Computed values

crystal; space group; case; functional; remark; result; expt.
TiPd; Pmma; on the lattice of TiAg; GGA-PBEsol; -; lowest optical phonon at the zone centre (negative if imaginary) 70.87 cm⁻¹; -
BeHgS2; P-4m2; -2.25% [001] uniaxial strain; r²SCAN; -; mean transverse strain 0.931 %; -
RhCu; Pm-3m; -; MACE-MPA-0 (machine-learned potential); -; bulk modulus 161 GPa; -
TlInBi2O8; C2/m; -; r²SCAN; doubtful; hole mass (harmonic mean over directions) 2.275 m_e; -
cadmium(II) oxide; P3m1; -; M08-HX; -; calculated smallest direct gap 3.824 eV; CdO (Fm-3m): smallest direct gap = 2.29 eV (polycrystal, optical, degenerate n-type, annealed at 1000 C, Burstein-shifted, photocurrent spectroscopy)
Ta2W5; I4/mmm; -; PET-MAD-S 1.6 (machine-learned potential); -; formation energy 0.0 eV/atom; -
Sn3Ge2Si3; P3m1; -; AM05; -; calculated band gap 0.0 eV; -
Nb4AsP3; Pmm2; -1.5% biaxial strain in the (001) plane; HSE; -; "density of states within about 0.2 eV of the Fermi level 0.107 states/eV per atom; energy relative to the unstrained cell 8.870 meV/atom; mean in-plane stress, positive in tension -5.938 GPa"; -
TaNbAs2P2; P-1; -; PET-MAD-S 1.6 (machine-learned potential); -; "transverse speed of sound in a polycrystal 3.246 km/s; elastic Debye temperature 415.4 K"; -
Ge6SiC; R3m; -1% uniaxial strain along [0001]; MACE-MPA-0 (machine-learned potential); without LO-TO splitting; highest zone-center phonon frequency 543 cm-1; -
Ta2Nb2AsP3; Pmm2; -; GGA-PBEsol; -; "density of states within about 0.2 eV of the Fermi level 0.110 states/eV per atom; shear modulus (Hill average) 115.5 GPa; Young's modulus (Hill average) 291.6 GPa; Poisson's ratio (Hill average) 0.262; longitudinal speed of sound in a polycrystal 6.190 km/s; transverse speed of sound in a polycrystal 3.515 km/s"; -
Sn2GeSi5; P-42m; -; GGA-PBEsol; -; "elastic constant C44 55.77 GPa; Poisson's ratio (Hill average) 0.240; Vickers hardness (empirical estimate) 6.882 GPa; longitudinal speed of sound in a polycrystal 5.801 km/s; transverse speed of sound in a polycrystal 3.393 km/s; elastic Debye temperature 390.4 K"; -
Cd4SeTe3; Pm; under biaxial strain of -0.5% in the (001) plane; r²SCAN; -; volume 33 Å³/atom; -
SrMgCuZn; R3m; -; GGA-PBEsol; -; "lowest optical phonon at the zone centre (negative if imaginary) 76.85 cm⁻¹; resistivity from phonons at 300 K (in the basal plane) 10.39 μΩ cm; resistivity from phonons at 300 K (along c) 18.35 μΩ cm; electron-phonon coupling constant λ 0.313; electrons' mean free path at 300 K 11.13 nm"; -
zinc-blende gallium(III) nitride; F-43m; under biaxial strain of +2% in the (110) plane; GGA-PBEsol; -; volume 12 Å³/atom; unstrained GaN (P63mc): volume = 11.52 Å³/atom (diffraction)
hexagonal tantalum diboride; -; under biaxial strain of -1.2% in the (10-10) plane; PET-MAD-S 1.6 (machine-learned potential); -; "energy relative to the unstrained cell 4.663 meV/atom; mean in-plane stress, positive in tension -6.821 GPa"; -